Calculated properties

With DFT-r2SCAN, we obtain for Cu3V4S8 [Cm] (remark: the magnetic order is undecided) a net magnetic moment μ of 0.00 μ_B/atom.
Calculations on GdPtGe [Pnma] with DFT-r2SCAN yield a ρ of 11.89 g/cc, a cohesive energy of 5.70 eV per atom and a density of states at the Fermi energy of 0.44 per eV per atom.
Calculations on KZr3Sb5 [P6/mmm] with DFT-r2SCAN yield an enthalpy of formation of -0.47 eV per atom.
With r²SCAN+U, we obtain for Sr2NiIrO6 [I4/m] a net magnetic moment μ of 0.00 μ_B/atom.
With DFT-HSE06, we obtain for Cs2NaLaAs2 [P-4m2] a theoretical electronic band gap of 1.97 eV.
Calculations on Cs2(N3)Br [I4/mmm] with DFT-HSE06 yield a theoretical direct gap Eg^dir of 5.35 eV.
In experiments on MnO2 (P42/mnm), the band gap is 0.26 eV (powder). Calculations on MnO2 (manganese(IV) oxide) [Pbcn] with DFT-r2SCAN yield a theoretical direct gap Eg^dir of 1.40 eV.
Calculations on SrYMn2O6 [Pmc2_1] with DFT-r2SCAN yield a volume per atom of 11.1 Å^3/atom.
Calculations on Cu2OsBr6 [R-3] with r²SCAN+rVV10 yield a ρ of 6.00 g/cc, an energy above the convex hull of competing phases of 66 meV atom⁻¹ and a cohesive energy of 3.13 eV per atom.
Calculations on RbCaOsO4 [P4/nmm] with DFT-r2SCAN yield a max. atomic moment of 1.07 Bohr magnetons, a saturation magnetisation μ_0M_s of 0.00 T and an energy of the lowest non-ferromagnetic order relative to the ferromagnetic state of -145 meV per magnetic atom.
With DFT-PBE, we obtain for HfV2 [P6_3/mmc] an enthalpy of formation of 0.01 eV per atom.
With DFT-r2SCAN, we obtain for Na2MnN2 [Ibam] a net magnetic moment μ of 0.00 μ_B/atom.
Calculations on TcBr4 (technetium(IV) bromide) [P2/c] with r²SCAN+rVV10 yield a net magnetic moment μ of 0.00 μ_B/atom.
Calculations on Fe3Al2Si3O12 [Cc] with r²SCAN+U (remark: the magnetic order is undecided) yield a max. atomic moment of 3.56 Bohr magnetons, a saturation magnetisation μ_0M_s of 0.00 T and an energy of the lowest non-ferromagnetic order relative to the ferromagnetic state of -2 meV per magnetic atom.
With optB86b-vdW, we obtain for Cd(NH2)I [Pmma] a volume per atom of 18.5 Å^3/atom.
Calculations on Co2Nb4O13 [C2/m] (non-spin-polarized) with r²SCAN+U yield a theoretical electronic band gap of 2.05 eV.
Calculations on Eu7O7Br4 [R3m] with DFT-PBE yield a net magnetic moment μ of 1.78 μ_B/atom.
Calculations on zirconium sulfocarbide MAX phase with DFT-PBE yield an enthalpy of formation of -1.39 eV per atom.
Calculations on CsLuS2 [R-3m] with r²SCANh yield a net magnetic moment μ of 0.00 μ_B/atom.
With r²SCAN+U, we obtain for Cs2CaFeHf2F14 [Amm2] (remark: the magnetic order is undecided) a net magnetic moment μ of 0.20 μ_B/atom.
With DFT-r2SCAN, we obtain for CsRbKP [P6_3mc] a volume per atom of 40.2 Å^3/atom.
Calculations on HoLuS3 [Cmcm] with r²SCAN+rVV10 yield a ρ of 6.70 g/cc and an energy above the convex hull of competing phases of 5 meV atom⁻¹.
Measurements on TlF (Pbcm) find a density of 8.23 g/cm³ (277 K) and a cohesive energy of 582 kJ/mol (heats of formation). With DFT-PBE, we obtain for TlF [Cmcm] a ρ of 7.82 g/cc, an energy above the convex hull of competing phases of 29 meV atom⁻¹ and a cohesive energy of 3.28 eV per atom.
Experiment gives As2Te3 (C2/m) a formation enthalpy of -38 kJ/mol. Calculations on rhombohedral arsenic(III) telluride with DFT-PBE yield an enthalpy of formation of 0.00 eV per atom.
Calculations on BaSO3 (barium sulphite) [P2_1/m] with r²SCAN+rVV10 yield an incompressibility of 60 GPa.
Calculations on Cs8Co2Se6I3 [Cm] with r²SCAN+rVV10 yield an enthalpy of formation of -1.17 eV per atom.
With DFT-HSE06, we obtain for CsBaAuC4 [I4mm] a theoretical direct gap Eg^dir of 3.17 eV, a ρ of 4.51 g/cc and an energy above the convex hull of competing phases of 436 meV atom⁻¹.
Calculations on Ni3Ga3Ge4 [I4mm] with DFT-r2SCAN yield a theoretical electronic band gap of 0.00 eV.
When Te (P3121) is measured, the volume is 33.94 Å³/atom (diffraction). With DFT-PBE, we obtain for Te (tellurium) [Im-3m] a volume per atom of 28.6 Å^3/atom.
With PBEsol+DMFT at 600 K, we obtain for Cu2Mn3O8 [C2/m] (double counting: following, kelvin: 600) a proportion of states on the magnetic ions at the poorer edge of the DMFT band gap, defined as 0 if the gap is absent or set by a broad band of 43 %.
Calculations on GdCoIr2B2 [Cmmm] with DFT-r2SCAN yield an enthalpy of formation of -0.64 eV per atom.
Calculations on CdI2-type vanadium dibromide with r²SCAN+U yield a net magnetic moment μ of 0.00 μ_B/atom.